Calculated properties

Q: What does r2SCAN give for W₂CoNi₂Si₄ (tungsten cobalt nickel silicide) (Imm2)?
A: The DOS within ~0.4 eV of E_F is 0.457 states/eV per atom, the arithmetic mean of the Voigt and Reuss shear moduli is 77.46 GPa, the VRH Young's modulus is 205.8 GPa, the isotropic Poisson ratio (VRH) is 0.328, the longitudinal acoustic velocity (polycrystalline average) is 5.904 km/s and the v_t (polycrystal) is 2.986 km/s.

Task: estimate the r2SCAN+D3(BJ) result for a neutral Te vacancy (next to 3 Bi and 3 Sb) in BiSb2Te3 (P-3m1) (48-atom cell).
Answer: average outward displacement of the defect's nearest neighbors -0.146 Å and largest host-atom relaxation distance 0.621 Å

Q: What does LDA give for the (101) face of δ′-Ti₂N (11.2 Å thick) (remark: doubtful: it includes the strain energy of another functional's geometry)?
A: The surface energy γ is 2.8 J m⁻².

Q: What does r2SCAN+rVV10 give for zinc blende HgSe?
A: The calculated energy separation between the highest filled and lowest empty states is 0.000 eV.

Q: What does PBEsol give for La2Zn3Ga4Sn (C222)?
A: The DOS within ~0.4 eV of E_F is 0.309 states/eV per atom.

Task: estimate the LDA result for antimony on the tellurium site (site 2 of 3) in Hf₂NbS₃Te₃ (P3m1) (substitution level 1/12) (remark: doubtful: it includes the strain energy of another functional's geometry).
Answer: substitution energy 1.0 eV

Q: What does HSE06 give for In substituting for Fe in rhombohedral BiFeO3 (R3c) (1 in 8)?
A: The calculated largest eigenvalue gap in the neighborhood of the Fermi level is 3.498 eV, the calculated energy separation between the highest filled and lowest empty states is 3.498 eV, the net magnetic moment of the simulation cell (spin only) is 5 Bohr magnetons and the maximum local spin moment is 4.077 Bohr magnetons.

Q: What does PBEsol give for Ni7PtSi4 (I-42m)?
A: The formation energy is -0.5 eV per atom.

Task: estimate the PBEsol+SOC result for the (110) face of MgNiN (magnesium nickel nitride) (P4/mmm) (6.6 Å thick).
Answer: electron work function 4.1 eV

Task: estimate the vdW-DF-C09 result for a neutral Zn vacancy in HfNbZn2 (P4/mmm) (32-atom cell, from the pure elements) (remark: doubtful: it includes the strain energy of another functional's geometry).
Answer: defect formation enthalpy ΔH_f 2.8 eV

Q: What does EAM (force field) give for the Ti-Ta-Ni-Al compound Ti₂TaNi₂Al₅ (P4/mbm) (remark: doubtful: it relaxed to a cell whose proportions differ from the given one's by over 8%)?
A: The bulk modulus B_0 is 88 GPa.

Q: What does r2SCAN give for tin on the magnesium site in MgZr₂N₃ (magnesium zirconium nitride) (Pnma) (substitution level 1/8)?
A: The a is 6.414 Å, the lattice constant b is 4.532 Å, the lattice parameter c is 9.622 Å, the average bond length at the dopant site (6 nearest neighbors) is 2.233 Å and the change in average atomic volume is 0.713 %.

Q: What does HSE06 give for the (010) surface of Na3Sr2CaSb2Bi (Amm2) (13.9 Å film)?
A: The calculated energy gap is 0.8 eV.

Q: What does r2SCAN+D3(BJ) give for Hf substituting for Lu in Lu2Si2O7 (C2/m) (1 in 6)?
A: The substitution energy is 2.8 eV.

Q: What does PBEsol give for mercury on the indium site in Hf-In compound HfIn₂ (P4/mmm) (substitution level 1/16)?
A: The substitution energy is 0.2 eV.

Q: What does N12 give for vanadium on the aluminum site in rhombohedral perovskite BiAlO₃ (7.14% V-doped)?
A: The net magnetic moment of the simulation cell (spin only) is 1.999 Bohr magnetons and the maximum local spin moment is 1.746 Bohr magnetons.

Q: What does PBEsol+SOC give for neutral interstitial carbon in Ba₃Rh₂BiO₉ (barium rhodium bismuth oxide) (P-3m1) (periodic cell with 30 atoms)?
A: The net magnetic moment of the simulation cell (spin only) is 1.976 Bohr magnetons, the maximum local spin moment is 0.625 Bohr magnetons and the maximum magnitude of the site-projected orbital moment is 0.104 Bohr magnetons.

Q: What does HSE06 give for a neutral vacancy on the calcium sublattice (site 1 of 3) in ordered Sr₀.₃₇₅Ca₀.₆₂₅ (R-3m) (in the calcium-rich limit, using a cell of 32 atoms) (remark: doubtful: it includes the strain energy of another functional's geometry)?
A: The defect formation enthalpy ΔH_f is 1.2 eV.

Q: What does HISS give for the (100) surface of Mg2ZnN2 (C2/m) (9.3 Å film)?
A: The calculated min. direct gap is 2.493 eV.

Q: What does PBEsol give for the (010) face of Ba₂ZnNAs (P2₁/m) (8.3 Å thick)?
A: The E_vac − E_CBM is 2.1 eV.

Task: estimate the r2SCAN result for Hf₆PtP₂ (hafnium platinum phosphide) (P-62m).
Answer: formation energy -0.9 eV per atom

Q: What does r2SCAN give for the (101) face of Ti-Ru-Rh compound Ti₅Ru₄Rh (P4/mmm) (12.0 Å thick)?
A: The average distance from each atom to its closest neighbor is 2.544 Å, the film thickness (nucleus to nucleus) is 11.22 Å and the separation of the closest pair of atoms is 2.381 Å.

Task: estimate the r2SCAN result for the (101) face of Hf-Fe-Cu compound Hf₅Fe₄Cu (P4/mmm) (6.1 Å thick).
Answer: surface energy γ 2.8 J m⁻²

Task: estimate the r2SCAN result for Ba₂Cu₂CoO₂S₂ (I4/mmm).
Answer: a 4.004 Å and lattice parameter c 19.39 Å
Experiment gives Ba2Cu2CoO2S2 (I4/mmm) a = 4.064, c = 18.887 Å (298 K, time-of-flight neutron powder diffraction).